First-principles data

Q: What does SevenNet-l3i5 (machine-learned potential) give for Au7Cu3 (space group C2)?
A: The volume per atom is 16.5 Å^3/atom.

Task: estimate the DFT (PBEsol) result for Pb3MgSnS5 (space group I4mm) (keeping the Pb3CdSnS5 lattice).
Answer: mean nearest-neighbour distance 2.695 Å and average distance from the Mg site to its 6 nearest neighbors 2.779 Å

Q: What does r2SCAN+rVV10 give for NbRuSi (space group F-43m)?
A: The E_f is -0.37 eV atom⁻¹.

Q: What does rev-vdW-DF2 give for Nb3MoS7Se (space group P3m1) (remark: doubtful)?
A: The DOS within ~0.4 eV of EF is 0.532 states/eV per atom.

Task: estimate the PBE0 result for Al2PAs (space group Cm) ([100] axis strained uniaxially by +1%).
Answer: computed electronic band gap 2.80 eV

Q: What does DFT-LDA give for rock-salt CsH (space group Fm-3m)?
A: The computed electronic band gap is 1.88 eV.
As measured, it has a band gap of 4.4 eV (at zero pressure).

Q: What does DFT (PBE) give for LaSb2FeO6 (space group R3) (under an applied pressure of 5 GPa)?
A: The net magnetic moment μ is 0.50 μ_B/atom.

Q: What does DFT (PBEsol) give for FeSe (space group P63/mmc)?
A: The volume per atom is 14.7 Å^3/atom.
Experiment gives it a volume of 17.02 Å³/atom (diffraction).

Task: estimate the PBE+D3(BJ) result for InTe (space group C2/m) (biaxial ε∥ = -1.5%, (001) plane) (remark: doubtful: the gap is so narrow that the bands may be crossed or inverted).
Answer: computed smallest valence-to-conduction band gap at the same k-point 0.244 eV
Experiment gives unstrained InTe (I4/mcm) a band gap of 0.22 eV (polycrystal, optical absorption).

Q: What does PBE+D3(BJ) give for Sn2SSe2Te (space group P3m1)?
A: The DOS within ~0.2 eV of EF is 0.465 states/eV per atom.

Q: What does SevenNet-l3i5 (machine-learned potential) give for BaCoWSnO6 (space group F-43m)?
A: The frequency of the lowest Γ-point optical mode (negative values denote imaginary frequencies) is -132.2 cm⁻¹.

Task: estimate the r2SCAN meta-GGA result for NbMoCSi (space group R3m) (biaxial ε∥ = -1.2%, (11-20) plane).
Answer: volume per atom 13.5 Å^3/atom

Task: estimate the DFT (PBEsol) result for PbCdF4 (space group P4/mmm) (+3% strain along the [110] axis, no transverse cell relaxation).
Answer: computed electronic band gap 2.70 eV

Q: What does r2SCAN meta-GGA give for a 2D sheet of Ge4NH4Cl (remark: doubtful)?
A: The EA is 3.23 eV.

Task: estimate the GW (G0W0@PBE) result for Mg3ZnO4 (space group P4/mmm).
Answer: computed smallest valence-to-conduction band gap at the same k-point 5.299 eV

Q: What does revPBE+D3(BJ) give for CaCdAsBr (space group Pmm2)?
A: The average electron effective mass is 0.26 m₀.

Task: estimate the DFT (PBEsol) result for YSc2InN4 (space group R-3m) ([0001] axis strained uniaxially by -1.2%).
Answer: length of lattice vector a 3.287 Å, lattice constant c 31.33 Å, mass per unit volume 5.941 g/cm³, mean nearest-neighbour distance 2.279 Å, d_min(Y–first shell) 2.367 Å and maximum first-shell Y–neighbour separation r_max 2.367 Å

Q: What does DFT (PBEsol) give for GeSiO4 (space group I-4) (biaxial ε∥ = -2.4%, (110) plane)?
A: The strain-induced change in total energy is 4.513 meV atom⁻¹ and the mean in-plane stress (negative in compression) is -1.717 GPa.

Q: What does GFN1-xTB (tight binding) give for rutile TiO2 (space group P42/mnm) ((100) plane strained biaxially by +1.5%, remaining dimensions unchanged)?
A: The computed smallest valence-to-conduction band gap at the same k-point is 1.459 eV.
In experiments on unstrained TiO2 (rutile, P42/mnm), the smallest direct gap is 3.2 eV.

Task: estimate the DFT (PBEsol) result for 3R-CaSi2 (space group R-3m).
Answer: volume per atom 21.9 Å^3/atom
Measurements on CaSi2 (P-3m1) find a volume of 22.25 Å³/atom (diffraction).

Task: estimate the r2SCAN meta-GGA result for SnGeSi4 (space group P3m1).
Answer: average electron effective mass 0.28 m₀

Q: What does SevenNet-l3i5 (machine-learned potential) give for cubic GaSb (biaxial ε∥ = +2%, (001) plane) (remark: without LO-TO splitting)?
A: The maximum zone-center phonon frequency (no LO-TO splitting) is 171 cm⁻¹.
Measurements on GaSb (F-43m) find a highest zone-centre phonon of 226 cm⁻¹ (by Raman scattering, on a bulk sample).

Q: What does PET-OMAD-S (machine-learned potential) give for GeSi3 (space group P-6m2) (biaxial ε∥ = -0.75%, (11-20) plane)?
A: The frequency of the lowest Γ-point optical mode (negative values denote imaginary frequencies) is 56.89 cm⁻¹.

Q: What does DFT (PBEsol) give for Ga3AlP3As (space group R3m) (biaxial ε∥ = +3%, (0001) plane)?
A: The strain-induced change in total energy is 19.68 meV atom⁻¹ and the mean in-plane stress (negative in compression) is 4.912 GPa.

Q: What does DFT (PBE) give for La2RuCuSb4 (space group P-4m2) (biaxial ε∥ = -0.5%, (100) plane)?
A: The lattice constant c is 10.19 Å, the mass per unit volume is 7.607 g/cm³, the mean nearest-neighbour distance is 2.948 Å, the d_min(Sb–first shell) is 2.649 Å, the maximum first-shell Sb–neighbour separation r_max is 3.410 Å and the out-of-plane strain ε⊥ for the (100) orientation is 0.501 %.

Task: estimate the DFT (PBEsol) result for Pr2O3 (space group P-3m1).
Answer: DOS within ~0.2 eV of EF 2.253 states/eV per atom, spin polarization P close to the Fermi level 100 % and largest on-site spin moment 1.857 μB

Q: What does DFT (PBEsol) give for InAlP2 (space group P-4m2) ([001] axis strained uniaxially by +1%)?
A: The static dielectric constant is 12.1.

Task: estimate the DFT (PBEsol) result for VRuSi (space group P31m) (remark: doubtful: the average over energy may be far from the value at the Fermi level itself, and can even change the other way).
Answer: DOS within ~0.2 eV of EF 1.089 states/eV per atom

Q: What does SevenNet-0 (machine-learned potential) give for Mn3Pt (space group P-4m2) (-1.5% biaxial strain in the (001) plane) (remark: doubtful)?
A: The volume per atom is 12.7 Å^3/atom.
In experiments on unstrained Mn3Pt (Pm-3m), the volume is 14.08 Å³/atom (diffraction).

Q: What does DFT (PBE) give for ScInN2 (space group P4/mmm) (under an applied pressure of 3 GPa)?
A: The volume per atom is 12.1 Å^3/atom.

Q: What does r2SCAN meta-GGA give for Co2P (space group Fm-3m)?
A: The E_f is -0.49 eV atom⁻¹.
As measured, Co2P (Pnma) has a formation enthalpy of -45 kcal/mol (298 K).

Q: What does rev-vdW-DF2 give for Ru2GeSi (space group P21) (on the lattice of Ni2GeSi) (remark: doubtful: the gap is so narrow that the bands may be crossed or inverted)?
A: The computed smallest valence-to-conduction band gap at the same k-point is 0.166 eV.
As measured, unstrained RuSi0.5Ge0.5 (alloy, P213) has a band gap of 0.2 eV (electrical transport).